With r2SCAN+rVV10, we obtain for C16H12O5Zn [P2/c] a slope of Eg versus pressure of -182 meV/GPa, a calculated slope of Eg versus the natural logarithm of volume of 3.10 eV, a calculated slope of the minimum direct gap vs. ln(V/V0) of 1.86 eV and an inverse volume compressibility of 17.1 GPa. With r²SCAN, we obtain for Rb2Cu(H2P2O7)2·2H2O [P-1] a splitting between the top valence band and the next same-spin band of 0.75 eV and an energy distance to the opposite-spin VBM of 0.68 eV. Calculations on HfZrMnRh [P4mm] with r²SCAN yield a ΔEf of -0.49 eV atom⁻¹. Calculations on CaNb2F11 [Ibam] with HSE yield a calculated energy gap for one spin direction of 7.08 eV. Calculations on Co5Pt [P4/mmm] with r²SCAN yield a Pt local moment of 0.32 Bohr magnetons. Calculations on Mg2Pt3Ge [R-3m] with HSE yield a calculated Eg (with SOC) of 0.00 eV. With r²SCAN, we obtain for CaVO(AsO4) [P21] a magnetic moment of 0.25 μ_B/atom. Calculations on Rh4InSb3 [Pm] with r²SCAN yield a single-crystal elastic constant C44 of 60.4 GPa, a single-crystal elastic constant C55 of 90.7 GPa, a single-crystal elastic constant C66 of 94.7 GPa, a single-crystal elastic constant C15 of -2.9 GPa, a single-crystal elastic constant C25 of 0.8 GPa and a single-crystal elastic constant C35 of 3.1 GPa. Calculations on FeV2O6 [C2/c] with r2SCAN+U yield a largest local spin moment inside an integration sphere of 3.44 Bohr magnetons. With r²SCAN, we obtain for Zr4PtGa [I422] a single-crystal elastic constant C11 of 174 GPa, a single-crystal elastic constant C12 of 109 GPa, a single-crystal elastic constant C13 of 106 GPa, a single-crystal elastic constant C33 of 162 GPa, a single-crystal elastic constant C44 of 44.7 GPa and a single-crystal elastic constant C66 of 5.2 GPa. With r²SCAN, we obtain for La5Ag2Au5 [C2/m] a CIE L* of 81, a CIE 1976 a* coordinate of 0.00, a b* (CIELAB color) of 12 and a CIELAB chroma of 12. With HSE, we obtain for RbTl2ClF2 [P21/m] a calculated smallest direct band-gap energy Eg,dir of 4.17 eV, a calculated Eg (with SOC) of 3.64 eV and a calculated direct band gap with SOC of 3.93 eV. Calculations on Mg5AuIn [P4/mmm] with r²SCAN yield a partial DOS of Au 5d states at EF per eV and Au atom of 0.025, a partial DOS of In 5s states at EF per eV and In atom of 0.046 and a partial DOS of In 5p states at EF per eV and In atom of 0.65. Calculations on ordered Hf0.5Zr0.5Ru [Fm-3m] with r²SCAN yield a calculated VBM–CBM gap of 0.00 eV. With r²SCAN, we obtain for Cu2P7 [C2/m] a mean atoms-in-molecules (AIM) basin volume for Cu of 14.4 Å³ and a mean atoms-in-molecules (AIM) basin volume for P of 18.7 Å³. Calculations on C6H10N4O [P-1] with r2SCAN+rVV10 yield a N 2p electron count per atom (filled states) of 3.6 and a centre of gravity of the occupied N 2p states with respect to the top of the valence band of -4.87 eV. With HSE, we obtain for AgIrF7 [Pnma] a calculated VBM–CBM gap of 1.56 eV. With r2SCAN+rVV10, we obtain for K3PaS8 [I-42m] a ΔEf of -1.17 eV atom⁻¹. With r²SCAN, we obtain for LaCmS3 [Pnma] an effective mass of holes in the a direction of 0.90 m_0, a c-axis hole effective mass of 1.3 m_0 and a mh* (∥ b) of 1.3 m_0. Calculations on BaPrTcN4 [P21/m] with r²SCAN yield a ΔE(VB1–VB2) of 0.17 eV. With r²SCAN, we obtain for Sc5NiZn4 [P4/mmm] a mean imaginary dielectric constant ε₂ due to interband transitions at wavelengths of 800 to 2500 nm of 14. With r2SCAN with spin–orbit coupling, we obtain for LiHAt [C2/m] a spin-orbit-induced spin splitting in the valence band of 0.00 meV, a valence-band spin-splitting constant of 0.00 eV Å, a SOC-induced conduction-band spin splitting of 0.00 meV and a spin-splitting coefficient α for conduction electrons of 0.00 eV Å. With r²SCAN, we obtain for AcPuO4(OH)2 [P-1] a magnetic moment of 0.00 μ_B/atom. With r²SCAN, we obtain for Ag15P4S16Cl3 [I-43d] a mean atomic volume of 21.8 Å³ per atom. As measured, it has a volume of 21.49 Å³/atom (diffraction).